Calculated properties

crystal  symmetry  case  observed  method  theoretical band gap [eV]
R-Nb₂O₅  -  -  Nb2O5 (phase not stated): band gap 3.4 eV (n-type)  PBE  2.2
CdTeMoO6  P-421m  -1% biaxial strain in the (001) plane  unstrained CdTeMoO6 (tetragonal, P-421m): band gap 3.59 eV  HSE06@PBE  4.5
Zn2SSe  R3m  -  -  PBE0@PBE  3.5
LaRh₃  R3̄m  at 12 GPa  LaRh3 (CeNi3 type, P63/mmc) at ambient pressure: band gap 0 eV (a metal, no gap)  PBEsol  0.0
ordered In₀.₄Al₀.₆As₀.₈Sb₀.₂  R3m  -0.8% uniaxial strain along [11-20]  -  PBEsol  0.2
TaNbCN  Cm  +2.4% uniaxial strain along [100], other dimensions held  -  PBE  0.0
ThPd  Pnma  -  -  r²SCAN  0.0
Ti₃ScN  Pm3̄m  at 1.5 GPa  -  PBEsol  0.0
D019 Mg₃Al  -  -  -  r²SCAN  0.0
AgInTe₂  P3m1  -  AgInTe2 (I-42d): band gap 1.04 eV  PBEsol  0.0
PbSiN₂  P3m1  -  -  LDA (VWN)  0.8
HfSnSe₂Te₂  -  sheet, +1.5% biaxial strain in its plane  -  PBE  0.0